Compound & Space group & System & expt. & Method & Remark & Result \\
\hline
MgCd2Hg2O5 & P1, #1 & - & - & HSE06 hybrid DFT & - & V/N 15.8 Å^3/atom \\
SnGeO4 & I-4m2, #119 & -1% isotropic strain within the (001) plane & - & GLLB-SC & - & theoretical band-gap energy 3.46 eV \\
WMo5 & Cmmm, #65 & - & - & HSE06 hybrid DFT & doubtful: the k-mesh, or the interpolation on it, may be too coarse & D(E) averaged from about 0.2 eV below to about 0.2 eV above EF 0.434 states/eV per atom \\
CaTiZnGa & F-43m & on the lattice of CaScZnGa & - & SCAN+rVV10 & - & net magnetization 0.35 μ_B/atom \\
Ba2CuNiO4 & C2/m, #12 & -2% isotropic strain within the (001) plane & - & SCAN0 & - & theoretical band-gap energy 4.03 eV \\
Cd2SnPbGe2P2As2 & P1 & +1.6% biaxial strain in the (100) plane & - & r2SCAN meta-GGA & - & V/N 25.0 Å^3/atom \\
CaHfTiPt2 & I-4m2, #119 & - & - & GGA-PBEsol & - & in-plane ρλ product 23.88 10⁻¹⁶ Ω m²; (ρλ)_c 17.17 10⁻¹⁶ Ω m²; Poisson's ratio from the Hill-averaged bulk and shear moduli 0.354; longitudinal sound velocity vl (polycrystalline) 4.096 km/s; transverse sound velocity vt of the polycrystalline aggregate 1.948 km/s; elastic-constant Debye temperature TD 236.4 K \\
rocksalt magnesium telluride & - & - & MgTe (P63mc): volume 33.00 Å³/atom (diffraction) & PET-OMat-S (machine-learned potential) & - & V/N 26.6 Å^3/atom \\